{"formula": "orthorhombic SiP2", "sg": "Pnma", "xc": "r2SCAN", "volume [Å³/atom]": 21.5, "lab value": "SiP2 (Pa-3): volume 15.36 Å³/atom (diffraction)"}
{"formula": "YbIBr", "sg": "P3m1", "xc": "HSE06", "calculated least direct gap [eV]": 3.25}
{"formula": "Cs9Mn2Te4Cl5", "sg": "I4/mmm", "xc": "r²SCAN+rVV10", "volume [Å³/atom]": 43.5}
{"formula": "BeB2", "sg": "F-43m, no. 216", "xc": "AFQMC on cohesion (with the RPA's size correction)", "cohesive energy by AFQMC [eV per atom]": 5.15, "share of the cohesive energy that comes from correlation [%]": 29}
{"formula": "FeV2O4", "sg": "Fd-3m", "xc": "r²SCAN+U", "largest atomic moment [μB]": 3.32, "magnetisation [T]": 0.00, "lab value": "saturation moment per atom 0.279 μB (spinel, 4.2 K)"}
{"formula": "Fe2NiIrPt", "sg": "Cm, no. 8", "xc": "r2SCAN", "volume [Å³/atom]": 13.1}
{"formula": "half-Heusler MgAgSb", "xc": "r2SCAN", "energy of formation [eV/atom]": -0.09}
{"formula": "TlAlF6", "sg": "Imma, no. 74", "xc": "HSE06", "calculated least direct gap [eV]": 5.14}
{"formula": "ErPdAl", "sg": "P-62m", "xc": "PBE", "volume [Å³/atom]": 19.7}
{"formula": "Sc3NiSi5", "sg": "Cmmm", "xc": "r2SCAN", "net moment [μB/atom]": 0.00}
{"formula": "Fe8Co3Rh5", "sg": "Pm-3m, no. 221", "xc": "r2SCAN", "largest atomic moment [μB]": 3.32, "magnetisation [T]": 2.09, "size of the spin polarisation at Fermi level [%]": 64, "lead of parallel spins over the best other order [meV per magnetic atom]": 124}
{"formula": "TaSiCl8", "sg": "Pm", "xc": "HSE06", "calculated least direct gap [eV]": 2.31}
{"formula": "double perovskite LiPr2RuO6", "xc": "r2SCAN", "energy of formation [eV/atom]": -2.64}
{"formula": "TlInO2F2", "sg": "Fdd2, no. 43", "xc": "r2SCAN", "density [g/cm³]": 8.07, "energy above competing phases [meV/atom]": -3, "cohesive energy [eV/atom]": 3.83}
{"formula": "PbCdS2", "sg": "R-3m", "xc": "r²SCAN+rVV10", "shear modulus [GPa]": 29, "Young's modulus [GPa]": 76}
{"formula": "NaLaSe2", "sg": "R-3m, no. 166", "xc": "r2SCAN", "density [g/cm³]": 4.64, "cohesive energy [eV/atom]": 4.54}
{"formula": "Pt3Pb4Bi", "sg": "P63/mmc, no. 194", "xc": "r2SCAN", "density [g/cm³]": 13.51, "energy above competing phases [meV/atom]": 35, "cohesive energy [eV/atom]": 4.05, "states at Fermi level [per eV per atom]": 0.49}
{"formula": "Ca(HF2)2", "sg": "Fddd, no. 70", "xc": "AFQMC on cohesion (against r²SCAN)", "correction by AFQMC to the cohesive energy [eV per atom]": -0.06}
{"formula": "LiC6Br", "sg": "P-6", "xc": "r²SCAN+rVV10", "net moment [μB/atom]": 0.00}
{"formula": "Fe3Si", "sg": "Pm-3m, no. 221", "case": "double counting: fixed, kelvin: 1200", "xc": "PBEsol+DMFT at 1200 K with a fixed double counting", "magnetic ions' share of the states at the poorer edge of the gap by DMFT, taken as 0 if there is no gap or a wide band sets it [%]": 0.0}
{"formula": "Li4CaAs2", "sg": "P63/mmc, no. 194", "xc": "r2SCAN", "volume [Å³/atom]": 18.1}
{"formula": "Sc3Os", "sg": "Pm-3n, no. 223", "xc": "r2SCAN", "largest atomic moment [μB]": 0.39, "magnetisation [T]": 0.33, "size of the spin polarisation at Fermi level [%]": 15, "lead of parallel spins over the best other order [meV per magnetic atom]": 28.3}
{"formula": "LiMn2SbO6", "sg": "R3, no. 146", "xc": "r2SCAN", "volume [Å³/atom]": 10.7}
{"formula": "YRu3Be2", "sg": "P6/mmm, no. 191", "xc": "LDA", "density [g/cm³]": 8.22, "states at Fermi level [per eV per atom]": 1.27}